W$_2$TiTa (Pmmm) by DFT (PBEsol) → E$_f$ 0.0 eV per atom
PtHfS$_2$Se$_2$ (P3m1), +1% uniaxial strain along [1-100] by PBE+D3(BJ) → energy difference ΔE with respect to the unstrained lattice 0.839 meV/atom, uniaxial stress σ (positive in tension) 1.279 GPa
SnHgCdS$_4$ (I-4) by DFT (PBE) → harmonic mean of the directional hole effective masses 0.384 m₀
SiSSe (P3m1) by PET-MAD-S 1.6+D3(BJ) (machine-learned potential) → E$_f$ -0.5 eV per atom
8H-zinc monosulfide (P6$_3$mc) by HSE06@PBE → calculated E$_g$ (direct) 3.344 eV; vs expt.: band gap = 3.83 eV (8H)
SnMgP$_2$ (R3m) by r2SCAN meta-GGA → average volume per atom 25 Å^3/atom
ZnIn2SnO6 (P-6m2), at 5 GPa by r2SCAN meta-GGA → lattice parameter along the a axis 3.499 Å, unit-cell parameter c 11.69 Å, ρ 6.832 g/cm3, mean nearest-neighbour distance 2.021 Å, minimum distance from Zn to its nearest neighbors 2.020 Å, longest Zn bond length in the first coordination shell 2.035 Å
TaVC$_2$ (R-3m), +1% biaxial strain in the (0001) plane by optB86b-vdW → DOS within ~0.2 eV of E$_F$ 0.444 states/eV per atom, Fermi velocity averaged over the Fermi surface 4.646 10⁵ m/s
AgCo (P-6m2), -1.2% uniaxial strain along [1-100] by SevenNet-0 (machine-learned potential) → average volume per atom 15 Å^3/atom
Ti$_6$TaZrSi$_8$ (Pmm2) by RPBE (remark: doubtful: it includes the strain energy of another functional's geometry) → E$_f$ -0.4 eV per atom
ordered Zr$_{0.5}$Hf$_{0.5}$O$_2$ (I-4m2), on the lattice of ZrTiO4 by r2SCAN+rVV10 (remark: doubtful) → harmonic mean of the directional hole effective masses 2.458 m₀
ordered Zr$_{0.5}$Ti$_{0.5}$PdSn (P-4m2), at 6 GPa by HSE06 hybrid DFT → calculated E$_g$ (direct) 0.808 eV
LuVN2F2 (P-4m2) by DFT (PBE) → harmonic mean of the directional hole effective masses 2.935 m₀
Co2NiAl (Pmmm) by DFT (PBEsol) → E$_f$ -0.2 eV per atom
beta-NaFeO2-type zinc germanium dinitride, +1.2% biaxial strain in the (010) plane by HSE06@PBE → calculated E$_g$ (direct) 2.858 eV; vs expt.: unstrained ZnGeN2 (orthorhombic, Pna21): band gap = 3.3 eV
ordered In$_{0.5}$Ga$_{0.5}$P$_{0.5}$As$_{0.5}$ (Pm), -1.2% biaxial strain in the (100) plane by HSE06@PBE → calculated bandgap 1.2 eV
CdSnSbBi (Pmm2) by rev-vdW-DF2 → lowest optical phonon frequency at Γ (imaginary shown as negative) -25.84 cm⁻¹
MgGeO3 (R32), +1.6% biaxial strain in the (11-20) plane by HSE06@PBE → calculated bandgap 4.6 eV; vs expt.: unstrained MgGeO3 (Pbca): optical gap = 5.68 eV (polycrystal, 295 K, diffuse reflectance)
ordered MnS$_{0.5}$Se$_{0.5}$ (P3m1) by MACE-MPA-0 (machine-learned potential) → E$_f$ -0.5 eV per atom
ordered Sc$_{0.25}$Ga$_{0.25}$Al$_{0.5}$N (Pm) by DFT (PBEsol) → E$_f$ -1.3 eV per atom
ordered HgSe$_{0.25}$Te$_{0.75}$ (P3m1) by Stillinger-Weber (force field) → average volume per atom 32 Å^3/atom
Mg2GaIn3O8 (R-3m) by MACE-MPA-0 (machine-learned potential) → shear modulus (VRH average) 58.20 GPa, VRH-averaged elastic modulus E 152.1 GPa, single-crystal elastic constant C11 217.3 GPa, single-crystal elastic constant C12 93.68 GPa, single-crystal elastic constant C13 80.68 GPa, single-crystal elastic constant C33 237.7 GPa
hafnium(IV) sulfide, 2D form, +2.25% biaxial strain in its plane by SevenNet-0 (machine-learned potential) → energy difference ΔE with respect to the unstrained lattice 9.907 meV/atom, mean in-plane 2D stress (positive = tensile) 1.768 N/m
Fe$_2$BiLaO$_6$ (R3) by SevenNet-0 (machine-learned potential) → shear modulus (VRH average) 52.78 GPa, VRH-averaged elastic modulus E 134.4 GPa, single-crystal elastic constant C11 199.3 GPa, single-crystal elastic constant C12 92.33 GPa, single-crystal elastic constant C13 51.08 GPa, single-crystal elastic constant C33 133.7 GPa